## InAl₂As₃ in P3m1, no. 156, +2.4% strain along the [0001] axis, no transverse cell relaxation
PBE0 results
calculated band gap E_g: 2.05 eV

## Ba₂BiTaO₆ in P4/mmm, no. 123
PBE results
D_calc: 7.779 g/cm^3
mean distance to the closest neighbouring atom: 2.271 Å
unit cell dimension a: 4.321 Å
length of lattice vector c: 8.697 Å
average distance from the Ba site to its 12 nearest neighbors: 3.065 Å

## Ga₃PAsSb in P3m1, no. 156
PET-OMat-S (machine-learned potential) results
ΔH_f: -0.24 eV per atom

## NiAuSn8 in C222
SevenNet-l3i5 (machine-learned potential) results
mean atomic volume: 24.8 Å³/atom

## Na₃OCl in Pm3̄m, no. 221, under biaxial strain of -2% in the (001) plane
LDA results
remark: without LO-TO splitting
highest phonon wavenumber at q = 0 (without LO–TO splitting): 501 cm-1

## Mg₄SeTe₃ in P3m1, no. 156, under biaxial strain of -0.75% in the (0001) plane
HSE06@PBE results
calculated band gap E_g: 2.69 eV

## MgZnO2 in R3m, -3% biaxial strain in the (0001) plane
PBE results
lowest Γ-point phonon frequency excluding acoustic modes (imaginary reported as negative): 107.4 cm-1
relative permittivity ε_r (electronic contribution, averaged over directions): 3.766
static refractive index n(0) averaged over directions: 1.941

## fluorite-type NbH₂ in Fm3̄m, no. 225
PBEsol results
bulk modulus K: 193 GPa

## InAl₄P₃As₂ in R3m, no. 160, (0001)-plane biaxial strain: +2.4%, cell clamped out of plane
LDA results
calculated direct gap E_g,dir: 1.391 eV

## MoSSe in P-3m1
GFN1-xTB (tight binding) results
remark: doubtful: it relaxed to a cell whose proportions differ from the given one's by over 8%
shear modulus (VRH average): 22.70 GPa
Young's modulus (Voigt–Reuss–Hill average): 58.76 GPa
elastic modulus C11: 135.8 GPa
elastic modulus C12: 35.71 GPa
elastic modulus C13: 10.56 GPa

## ZrTiS₆, free-standing 2D crystal, isotropic in-plane strain of +1.5%
PBEsol results
strain energy E_s: 3.146 meV atom⁻¹
average in-plane stress (tensile positive): 1.848 N/m

## Cu₂InAlO₅ in P6₃/mmc, no. 194
r²SCAN+D4 results
magnetic moment per atom: 0.22 μ_B/atom

## Ni₂GaGe₄ in P4/mbm, no. 127
PBE results
unit cell dimension a: 8.954 Å
length of lattice vector c: 2.757 Å

## ZrOSe in P4̄m2, no. 115, fixed ZrOS cell
PBEsol results
remark: doubtful
harmonic average of the effective mass of holes over crystal directions: 0.506 m_e

## VNb₂TaO₈ in P2/m, no. 10
PBE results
remark: doubtful
length of lattice vector b: 2.997 Å
minimum distance from Nb to its nearest neighbors: 1.896 Å
longest Nb–neighbour distance in the first coordination sphere: 2.223 Å

## TaSi4C2Ge3 in R3m
r²SCAN results
density of states within about 0.2 eV of the Fermi energy: 0.326 states/eV per atom

## Sr₂RuNbO₆ in I4/m, no. 87, -3% strain along the [110] axis, no transverse cell relaxation
PBE results
magnetic moment per atom: 0.10 μ_B/atom

## Sn₃Ge₂SiN₈ in Pm, no. 6, under uniaxial strain of -0.75% in the [100] direction
HSE06@PBE results
calculated band gap E_g: 2.00 eV

## CrMnO₄ in P2₁/m, no. 11, under uniaxial strain of -0.8% in the [001] direction
PBEsol results
magnetic moment per atom: 0.83 μ_B/atom
experiment: unstrained Mn0.5Cr0.5O2 (alloy, orthorhombically distorted rutile, CaCl2 type, Pnnm): saturation moment per atom = 0.107 μB

## Pt₂NiZn in C2/m, no. 12
PET-OMat-S (machine-learned potential) results
ΔH_f: -0.28 eV per atom

## Hf₃TiC₄ in Cmmm, no. 65
PBEsol results
ΔH_f: -0.96 eV per atom

## elpasolite Cs₂NaYF₆ in Fm3̄m, no. 225
revPBE results
remark: doubtful
harmonic average of the effective mass of holes over crystal directions: 6.323 m_e

## Nb₂CrMnP₂ in Pmn2₁, no. 31
SevenNet-l3i5 (machine-learned potential) results
mean atomic volume: 13.5 Å³/atom

## PdNi₃Ge₄ in Pm, no. 6, under uniaxial strain of -0.8% in the [100] direction
PET-OMat-S (machine-learned potential) results
mean atomic volume: 14.4 Å³/atom

## SrCaRu2O6 in Imm2, +0.75% uniaxial strain along [100]
SevenNet-l3i5 (machine-learned potential) results
strain energy E_s: 0.323 meV atom⁻¹
σ (uniaxial, tension positive): 1.115 GPa

## Co₃AlB in Pm3̄m, no. 221
PBE results
D_calc: 6.680 g/cm^3
mean distance to the closest neighbouring atom: 2.038 Å
unit cell dimension a: 3.764 Å
average distance from the Co site to its 2 nearest neighbors: 1.882 Å

## Au₂O₃ in Fdd2, no. 43, at 2 GPa
PBE results
mean atomic volume: 13.7 Å³/atom
experiment: Au2O3 (Fdd2) at ambient pressure: volume = 12.95 Å³/atom (diffraction)

## NbO in Pm3̄m, no. 221, (001)-plane biaxial strain: +2%, cell clamped out of plane
PBE results
density of states within about 0.2 eV of the Fermi energy: 0.424 states/eV per atom
strain energy E_s: 18.07 meV atom⁻¹
average in-plane normal stress (+ tensile, − compressive): 10.96 GPa

## Ge₃Si₇ in Cm, no. 8
GFN1-xTB (tight binding) results
bulk modulus K: 81 GPa

## HfPtS2Se2 in P3m1
rev-vdW-DF2 results
ΔH_f: -0.97 eV per atom

## In3PAs2 in I-4m2
LAK results
ΔH_f: -0.46 eV per atom

## MoSiC₂ in P3m1, no. 156, under biaxial strain of +1.6% in the (101̄0) plane
PET-OMat-S (machine-learned potential) results
mean atomic volume: 11.7 Å³/atom